First-principles data

1. Ni2N (space group P42/mnm): DFT (r2SCAN) lattice parameter a 4.530 Å, unit-cell edge length c 2.807 Å, ρ_calc 7.577 g/cm3, mean nearest-neighbour distance 1.890 Å
2. MoW8 (space group I4/mmm, no. 139): MACE-MPA-0 (machine-learned potential) formation energy 0.00 eV/atom
3. L21 NbCo2Sn: MACE-MPA-0 (machine-learned potential) cell volume per atom 14.5 Å^3/atom; vs lab value: volume 14.56 Å³/atom (diffraction)
4. Ti2WAl2 (space group C2/m, no. 12), +1.2% biaxial strain in the (001) plane: HSEsol calculated E_gap 0.00 eV
5. SrMnP (space group P4/nmm), at 4.5 GPa: PBEsol+SOC near-Fermi-level density of states (DOS, window half-width ≈ 0.2 eV) 0.606 states/eV per atom, highest spin magnetic moment among all atomic sites 1.552 μB, max. abs. orbital moment on a single atom 0.021 μB
6. MgTi3C (space group Pm-3m, no. 221): DFT (r2SCAN) cell volume per atom 15.4 Å^3/atom
7. PdNi2Cu2In (space group P3m1, no. 156): DFT (PBEsol) near-Fermi-level density of states (DOS, window half-width ≈ 0.2 eV) 0.589 states/eV per atom
8. SnSiO4 (space group P312), +3% biaxial strain in the (0001) plane: DFT (r2SCAN) CBM effective mass 0.65 mₑ
9. Co2Pt2Cu3 (space group C2/m, no. 12): EAM (force field) (remark: without LO-TO splitting) ω_max(Γ) 269 cm⁻¹
10. LaPd5Al4 (space group P4/mmm): DFT (r2SCAN) formation energy -0.85 eV/atom
11. ZrLiGe (space group I4/mmm, no. 139): PET-OMat-S (machine-learned potential) incompressibility 72 GPa
12. LiSr2AgP2 (space group P-6m2, no. 187): DFT (PBEsol) CBM effective mass 0.40 mₑ
13. Co2Cu2Ni (space group P-1, no. 2), P-1 order with 50% unlike pairs: DFT (r2SCAN) near-Fermi-level density of states (DOS, window half-width ≈ 0.4 eV) 0.779 states/eV per atom, spin polarization around the Fermi energy -63.30 %, highest spin magnetic moment among all atomic sites 1.967 μB, energy relative to the ordered C2/m structure -3.560 meV per atom
14. In2Ga5PSb6 (space group R3m, no. 160), +2.4% uniaxial strain along [0001]: BLYP calculated E_gap 0.00 eV
15. RbLiSe (space group P4/nmm), +1.2% uniaxial strain along [100]: rev-vdW-DF2 energy difference ΔE with respect to the unstrained lattice 0.457 meV per atom, stress along the uniaxial loading direction (positive for tension) 0.450 GPa
16. Co5Cu (space group P2/m, no. 10), +1.5% biaxial strain in the (010) plane: DFT (PBEsol) lattice parameter a 4.342 Å, b 2.428 Å, unit-cell edge length c 6.111 Å, ρ_calc 9.234 g/cm3, mean nearest-neighbour distance 2.428 Å, shortest Co–neighbor distance in the first coordination shell 2.428 Å
17. Ta2OsIr2NiZn2 (space group C222), P-4m2 order: DFT (PBEsol) cell volume per atom 14.3 Å^3/atom
18. CsRb2ReO4 (space group I-4, no. 82): r²SCAN-L formation energy -1.76 eV/atom
19. CaCoS2O8 (space group C2/m, no. 12): BEEF-vdW net spin moment 0.25 μ_B/atom
20. PdTe2Br6 (space group P-1, no. 2), at 8 GPa: r²SCANh calculated E_gap 1.46 eV
21. TmAgTe2 (space group R-3m): MACE-MPA-0 (machine-learned potential) frequency of the lowest Γ-point optical mode (negative values denote imaginary frequencies) 25.11 cm⁻¹
22. CoFePtNi (space group P4mm, no. 99): DFT (r2SCAN) ρ_calc 12.20 g/cm3, mean nearest-neighbour distance 2.429 Å, lattice parameter a 3.078 Å, unit-cell edge length c 5.296 Å, ⟨d⟩ from the Co site to its 14 NNs 2.709 Å
23. Hf3C2N (space group P-3m1, no. 164): PET-OMat-S (machine-learned potential) frequency of the lowest Γ-point optical mode (negative values denote imaginary frequencies) 97.11 cm⁻¹
24. BaAg2ZnSn (space group Imm2): hybrid DFT (HSE06) formation energy -0.31 eV/atom
25. Ba2PdO2F2 (space group I4/mmm): optB88-vdW (remark: doubtful: it includes the strain energy of another functional's geometry) formation energy -2.88 eV/atom
26. Na2TeCl4Br2 (space group I4/mmm, no. 139): OFR2 CBM effective mass 0.45 mₑ
27. Mn3FePd4 (space group P4/mmm): PET-OMat-S (machine-learned potential) (remark: not the ground state) polycrystalline shear modulus in the Voigt-Reuss-Hill approximation 50.02 GPa, Hill Young's modulus EH 131.7 GPa, C11 177.6 GPa, C12 58.97 GPa, C13 112.3 GPa, C33 164.4 GPa
28. indium oxide (space group Cmcm, no. 63): evGW0@r²SCAN calculated E_gap 1.56 eV; vs lab value: In2O3 (Ia-3): band gap 2.7 eV (300 K, indirect)
29. Cs2TaCl6 (space group P-3m1, no. 164): DFT (PBEsol) cell volume per atom 29.1 Å^3/atom; vs lab value: Cs2TaCl6 (Fm-3m): volume 30.10 Å³/atom (200 K, diffraction)
30. Mn2V3AlS8 (space group R-3m, no. 166): hybrid DFT (HSE06) highest spin magnetic moment among all atomic sites 4.416 μB
31. HfTiV2N4 (space group Pmm2, no. 25), -0.8% uniaxial strain along [001]: PET-OMat-S (machine-learned potential) energy difference ΔE with respect to the unstrained lattice 0.697 meV per atom, stress along the uniaxial loading direction (positive for tension) -2.913 GPa
32. VMo2NbSe8 (space group P2/m, no. 10): DFT (r2SCAN) formation energy -0.56 eV/atom